Simulation summary

Formula, Space group, Case, measured, Functional, Remark, Result
rhombohedral As2GaIn4Sb3, #160, -, -, DFT-PBE, -, a 4.516 Å; unit-cell parameter c 55.36 Å; mass per unit volume 5.319 g cm⁻³; avg. NN distance rNN 2.728 Å; minimum atomic pair distance r_min 2.672 Å
orthorhombic Al3As2InP2, #42, -, -, SevenNet-l3i5 (machine-learned potential), -, volume 23.4 Å³ per atom
monoclinic BaHfO6SrZr, #15, -, -, DFT-PBE, -, mixing enthalpy with respect to Cmcm BaSrHf2O6 and Cmcm BaSrZr2O6 0.170 meV/atom
HfTi4N5, I4/m, -, -, MACE-MPA-0 (machine-learned potential), -, E_form -1.78 eV/atom
2H-silicon carbide, -, -, band gap = 3.2 eV (2H), HSE06@PBE, -, computed energy gap 3.20 eV
trigonal Al9N16S2Sc9, #143, close dopant pair, -, DFT (LDA), -, computed largest energy gap near the Fermi level 1.629 eV; computed E_LUMO − E_HOMO 0.502 eV
monoclinic Se6Sn2Ti, #12, -, -, DFT-PBE, -, DOS within ~0.2 eV of EF 0.290 states/eV per atom
monoclinic NiRuSi2(001) surface, #4, t_film = 9.1 Å, -, DFT-PBEsol, -, E_vac − EF 4.49 eV
rhombohedral cadmium(II) chloride (CdCl2), #166, "nanosheet, 3 monolayers", -, DFT (LDA), -, E_vac − E_VBM 8.10 eV
Ti3CN2, Immm, "(001) surface, 9.0 Å film", -, WC, -, DOS within ~0.2 eV of EF 0.470 states/eV per atom
tetragonal CGe2Si5, #111, -, -, r²SCAN+rVV10, -, longitudinal sound velocity vl (polycrystalline) 7.794 km/s; polycrystalline shear wave velocity 4.698 km/s; θD from the mean sound velocity 593.2 K
TiTaAl4, Amm2, "(010) surface, 7.9 Å film", -, DFT-r2SCAN, -, computed energy gap 0.00 eV
cubic GeSi4Sn3, #215, "neutral Si vacancy (V_{Si}), 32-atom cell, chemical potentials of the pure elements", -, DFT-r2SCAN, -, E_f 2.04 eV
monoclinic AlGaSb2, #8, -, -, PET-MAD-S 1.6 (machine-learned potential), -, lowest zone-center optical phonon frequency (negative if imaginary) 44.27 1/cm
trigonal Al2CCaGe, #156, -, -, DFT-PBEsol, -, DOS within ~0.4 eV of EF 0.188 states/eV per atom
orthorhombic AgAl2Cu, #44, -, -, PW91, -, polycrystalline shear wave velocity 2.483 km/s; θD from the mean sound velocity 333.3 K
modderite (cobalt arsenide), -, "(001) surface plane, t_film = 5.9 Å", "bulk CoAs (Pnma): band gap = 0 eV (metallic, no gap)", DFT-PBE, -, computed energy gap 0.00 eV
beta-strontium disilicide(110) surface, -, t_film = 7.8 Å, -, PET-OMat-S (machine-learned potential), -, specific surface energy 0.65 J/m²
monoclinic Al3GaInSb5, #6, -, -, PET-OMat-S (machine-learned potential), -, longitudinal sound velocity vl (polycrystalline) 4.078 km/s; polycrystalline shear wave velocity 2.319 km/s; θD from the mean sound velocity 243.3 K
trigonal N6NbTa4V, #143, -, -, MACE-MPA-0 (machine-learned potential), -, bulk modulus B 243 GPa
cubic Cl6CsSnTl, #216, -, -, DFT-PBEsol, -, mixing enthalpy with respect to Fm-3m Tl2SnCl6 and Fm-3m Cs2SnCl6 5.856 meV/atom
polar orthorhombic hafnia, #29, -, "HfO2 (phase not stated): formation enthalpy = -273.6 kcal/mol (298.15 K, combustion calorimetry)", DFT-PBE, doubtful: it includes the strain energy of another functional's geometry, E_form -3.54 eV/atom
orthorhombic NbO4Ru(100) surface, #65, t_film = 13.0 Å, -, optB88-vdW, -, DOS within ~0.2 eV of EF 0.700 states/eV per atom
rammelsbergite (nickel diarsenide), -, "(001) surface plane, t_film = 5.4 Å", -, DFT-PBEsol, -, E_vac − EF 4.91 eV
TaNbAsP, Imm2, "(010) surface, 10.2 Å film", -, DFT-PBEsol, -, DOS within ~0.2 eV of EF 0.542 states/eV per atom
fcc copper, -, -, -, TPSS, -, DOS within ~0.4 eV of EF 0.293 states/eV per atom
NbSe8Ta3, -, nanosheet, -, DFT-PBEsol, -, E_vac − EF 5.49 eV
monoclinic Bi2InSbTe6, #6, -, -, PET-OMat-S+D3(BJ) (machine-learned potential), -, bulk modulus B 40 GPa
orthorhombic Ge4Se3Te, #36, "nanosheet, 1-layer-thick film", -, HSE06@PBE, -, computed Eg^dir 1.316 eV
monoclinic BrClN2Th2, #11, "S substituting for Br (S_{Br}), 1/4 substitution", -, DFT-PBEsol, -, total spin moment ms of the cell 0.959 Bohr magnetons; highest spin moment of any atom 0.152 Bohr magnetons
SSeW, -, "Bi substituting for Se (Bi_{Se}) in a sheet, 25% Bi-doped", -, DFT-PBE, "doubtful: the moment doesn't fit the electron count, so bands are partly filled on this k-mesh", computed largest energy gap near the Fermi level 1.135 eV; computed E_LUMO − E_HOMO 0.000 eV
trigonal Co2PtSi6(10-10) surface, #164, t_film = 13.2 Å, -, DFT-PBEsol, -, specific surface energy 1.85 J/m²